Simulation summary

LAK gives tetragonal FeCl₂ [P4₂/mnm, tetragonal] (-2.4% biaxial strain in the (001) plane) (remark: not the ground state) a net magnetization of 1.33 μ_B/atom. When unstrained FeCl2 (R-3m) is measured, the saturation moment per atom is 1.467 μB (single crystal, in a saturating field, 4.2 K, saturation magnetisation above the metamagnetic transition). PBE+D3(BJ) gives TiPt3S6Se2 [P3m1] (-1.2% biaxial strain in the (0001) plane) a perpendicular strain ε_⊥ along the (0001) normal of 1.911 %. rVV10 gives Mn2AsBr [P3m1] a volume of 23.5 Å³ per atom. PBEsol predicts that monoclinic Sr₂AlTaSe₆ [C2/m, monoclinic] has a heat of formation of -1.15 eV atom⁻¹. AM05 gives rutile-type ZrO₂ [P4₂/mnm, tetragonal] a theoretical band gap of 3.50 eV. When ZrO2 (phase not stated) is measured, the band gap is 5.8 eV (gate oxide). PW91 gives rutile GeO2 [P42/mnm] a theoretical minimum direct band gap of 1.514 eV. Experimentally, it has an optical gap of 5.35 eV (rutile, direct-allowed transition). MACE-MPA-0 (machine-learned potential) predicts that Sc5InN6 [Cmmm] has a Voigt–Reuss–Hill shear modulus of 143.9 GPa and a modulus of elasticity (Hill average) of 343.6 GPa. r2SCAN gives BaCaTi2O6 [Pmm2] (remark: doubtful: it includes the strain energy of another functional's geometry) a heat of formation of -3.42 eV atom⁻¹. PBEsol predicts that monoclinic In₂SiGeO₇ [Cm, monoclinic] has a volume of 12.5 Å³ per atom. r2SCAN gives orthorhombic Ca₃Mn₂O₇ [Cmc2₁, orthorhombic] (-1.5% uniaxial strain along [001]) a maximum atom-resolved spin moment of 2.752 μ_B, an E_strain of 1.527 meV atom⁻¹ and an applied uniaxial stress (σ > 0 for tension) of -2.856 GPa. r2SCAN predicts that LiBS2 [P3m1] has a theoretical minimum direct band gap of 1.550 eV. MACE-MPA-0+D3(BJ) (machine-learned potential) gives orthorhombic Li₄TeSeO₈ [Amm2, orthorhombic] (-1.5% biaxial strain in the (001) plane) a volume of 11.2 Å³ per atom.